CoNiAl2 [Fm-3m]
functional: optB88-vdW
calculated electronic band gap: 0.00 eV

Zr5AgSb3 [P63/mcm], [11-20] axis strained uniaxially by +0.8%
functional: PBE
c-axis length: 5.890 angstrom
crystal density: 7.901 g/cc
average nearest-neighbor distance: 2.917 angstrom
shortest bond length from Sb to its first coordination sphere: 2.969 angstrom
maximum first-shell Sb–neighbour separation r_max: 3.122 angstrom
average strain perpendicular to the loading direction: -0.195 %

GaScBN3 [P3m1], fixed GaAlBN3 cell
functional: HSE06
calculated electronic band gap: 3.69 eV

Ni [Fm-3m], (111)-layered antiferromagnetic order
functional: LDA
V/N: 10.0 Å³/atom
experiment: Ni (Fm-3m): volume 10.94 Å³/atom (293 K, diffraction)

InAlN2 [P3m1]
functional: PBE0
calculated electronic band gap: 2.65 eV
experiment: Al0.5In0.5N (alloy, wurtzite, P63mc): optical gap 2.56 eV (film, sputtered on sapphire, degenerate n-type 10^20-10^21 cm-3, Burstein-Moss shifted)

WO2 [P63/mmc]
functional: rev-vdW-DF2
bulk modulus B0: 130 GPa

SiO2 [I41/amd]
functional: LDA
enthalpy of formation: -3.06 eV per atom
experiment: SiO2 (phase not stated): formation enthalpy -3.147 eV/atom (298 K, crystalline)

CoPtPdZn [Pmm2], biaxial ε∥ = -1%, (100) plane
functional: PBEsol
total magnetic moment per atom: 0.58 μ_B/atom

half-Heusler NbFeSb
functional: PBEsol
crystal density: 8.799 g/cc
average nearest-neighbor distance: 2.550 angstrom
cell length a: 5.889 angstrom
mean distance between the niobium site and the 4 closest atoms: 2.550 angstrom
experiment: a = 5.95 Å (half-Heusler, ceramic)

SnTiN2 [Ima2]
functional: PBE
electron effective mass m*: 0.50 m_e

Ge2Ti2Te5 [P-3m1]
functional: PBE
remark: doubtful: it includes the strain energy of another functional's geometry
enthalpy of formation: -0.33 eV per atom

WSSe [Cm]
functional: HSE06@PBE
calculated electronic band gap: 1.34 eV
experiment: WSSe (P3m1): optical gap 1.89 eV (film, 1 layer, 4 K, reflectance contrast and photoluminescence)

wurtzite GaSb [P63mc]
functional: PBEsol
bulk modulus B0: 51 GPa
experiment: GaSb (zincblende, F-43m): bulk modulus 57 GPa

hexagonal HfB2
functional: PET-MAD-S 1.6 (machine-learned potential)
bulk modulus B0: 190 GPa
experiment: bulk modulus 210 GPa (298 K, derived from measured Young's and shear moduli; common value for TiB2, ZrB2 and HfB2)

W2CoAl5 [P4/mmm]
functional: PBEsol
total magnetic moment per atom: 0.20 μ_B/atom

Cu2SeCl2 [Pmmm]
functional: LDA
enthalpy of formation: -0.29 eV per atom

FePd9 [P-6m2], fixed FeCo9 cell
functional: PBE
total magnetic moment per atom: 0.28 μ_B/atom

HfZrC2 [P4/mmm], fixed HfTiC2 cell
functional: PBEsol
bulk modulus B0: 374 GPa

Pb2SSe [C2/m]
functional: SevenNet-l3i5 (machine-learned potential)
remark: without LO-TO splitting
maximum zone-center phonon frequency (no LO-TO splitting): 192 1/cm

ZrTi3O8 [C222]
functional: LDA
electron effective mass m*: 0.60 m_e

Ba3TaHf2O9 [P4/mmm]
functional: SevenNet-l3i5 (machine-learned potential)
bulk modulus B0: 162 GPa

Si5C3 [R3m], under an applied pressure of 3 GPa
functional: PBE+D3(BJ)
V/N: 11.1 Å³/atom

PbZnI4 [R-3m]
functional: PBE+D3(BJ)
hole effective mass (harmonic mean over directions): 0.737 m_e
G_Hill: 5.48 GPa
Young's modulus (Voigt–Reuss–Hill average): 14.79 GPa
elastic stiffness c11: 29.48 GPa
elastic stiffness c12: 20.42 GPa

MgCdZn2S4 [P3m1]
functional: MACE-MPA-0 (machine-learned potential)
bulk modulus B0: 60 GPa

Fe3Co2Mn [P-3m1]
functional: PBEsol
V/N: 11.0 Å³/atom

CdInS2Cl [P2/m]
functional: GW (G0W0 from PBEsol)
calculated minimum direct band gap: 1.542 eV

Sr3Fe2O5Br2 [I4/mmm]
functional: PBE+D3(BJ)
remark: not the ground state
V/N: 16.4 Å³/atom
experiment: volume 16.56 Å³/atom (diffraction)

SiGe [Ama2], [100] axis strained uniaxially by +1.6%
functional: PBEsol
minimum optical phonon frequency ω_min at the Γ point (imaginary modes negative): 65.72 1/cm

RuNiSi4 [P4/mmm], -1.5% biaxial strain in the (110) plane
functional: PBE
DOS near EF (about ±0.2 eV): 0.372 states/eV per atom
E_strain: 3.077 meV atom⁻¹
mean biaxial stress (tension positive): -2.027 GPa

NaZnCO3F [P-6m2]
functional: SevenNet-l3i5 (machine-learned potential)
minimum optical phonon frequency ω_min at the Γ point (imaginary modes negative): -272.7 1/cm

CuAgCr2Ti2S8 [Imm2], [100] axis strained uniaxially by +1%
functional: HSE06
total magnetic moment per atom: 0.43 μ_B/atom

Nb2CN [Imma], +1% uniaxial strain along [100], other dimensions held
functional: PET-OMat-S (machine-learned potential)
E_strain: 2.026 meV atom⁻¹
longitudinal stress in uniaxial tension (+) or compression (−): 5.584 GPa